Calculations on bismuth niobate (BiNbO4) [I41/a, No. 88] with r²SCAN yield a volume per atom of 13.4 Å³ per atom. In experiments on BiNbO4 (P-1), the volume is 13.55 Å³/atom (diffraction). With r2SCAN+D4, we obtain for CuHgInS3 [P1, No. 1] a volume per atom of 22.5 Å³ per atom. Calculations on Be2CdS5Zn2 [R3m, No. 160] (under 4 GPa pressure) with r²SCAN yield a volume per atom of 17.7 Å³ per atom. With HISS, we obtain for MgZnS2 [I-42d] (+1% uniaxial strain along [110]) a volume per atom of 21.1 Å³ per atom. Calculations on Ag3Br3INa [Cm, No. 8] with GGA-PBEsol yield a volume per atom of 31.2 Å³ per atom. Calculations on Ag2Cu3Ni [P-3m1, No. 164] (-1% [0001] uniaxial strain) with HSE yield a volume per atom of 13.7 Å³ per atom. Calculations on PtF3 [R-3c] with LDA yield a volume per atom of 12.1 Å³ per atom. Calculations on Au3Pt [C2/m, No. 12] ((001) plane strained biaxially by +2.4%) with SG4 yield a volume per atom of 16.6 Å³ per atom. With r²SCAN, we obtain for TaRh2Ga [I4/mmm] a volume per atom of 14.7 Å³ per atom. With SOGGA, we obtain for Bi3In4Ni4Sb [P-43m, No. 215] a volume per atom of 20.6 Å³ per atom. Calculations on gamma′-gallium selenide with r2SCAN+D3(BJ) yield a volume per atom of 24.6 Å³ per atom. Experimentally, GaSe (P63/mmc) has a volume of 24.13 Å³/atom (diffraction). Calculations on AuCrNiPd [Pmmm, No. 47] with r²SCAN yield a volume per atom of 14.3 Å³ per atom. Calculations on TaMo3Ru4Au4 [Imm2] with HSE yield a volume per atom of 15.7 Å³ per atom. Calculations on Ag3Zr [P63/mmc, No. 194] with r²SCAN yield a volume per atom of 18.6 Å³ per atom. Calculations on AuLuPtRh [Pmmm, No. 47] with SCAN+rVV10 yield a volume per atom of 16.3 Å³ per atom. Calculations on C4HfTa3 [Cmmm, No. 65] with r2SCAN-L yield a volume per atom of 11.5 Å³ per atom. Calculations on thallium(I) orthovanadate (Tl3VO4) [Imm2, No. 44] with r²SCAN yield a volume per atom of 19.7 Å³ per atom. With bond-order (force field), we obtain for ordered Cd0.75Zn0.25Te [Amm2, No. 38] (+1.5% [100] uniaxial strain) a volume per atom of 32.4 Å³ per atom. With rVV10, we obtain for BiSSb3Te5 [R3m, No. 160] a volume per atom of 32.9 Å³ per atom. With MACE-MPA-0 (machine-learned potential), we obtain for GeHgLi2S2Te2 [Fmm2, No. 42] a volume per atom of 27.3 Å³ per atom. With r²SCAN, we obtain for Pd2Sn2Sr [I4/mmm, No. 139] a volume per atom of 23.9 Å³ per atom. With HSEsol, we obtain for AlMo [Pm-3m, No. 221] a volume per atom of 14.6 Å³ per atom. Calculations on HgMgO4Zn2 [Pmm2, No. 25] with PET-OMAD-S+D3(BJ) (machine-learned potential) yield a volume per atom of 12.7 Å³ per atom. Calculations on Mg4IrRhGe2 [P-6m2] with LDA yield a volume per atom of 16.8 Å³ per atom.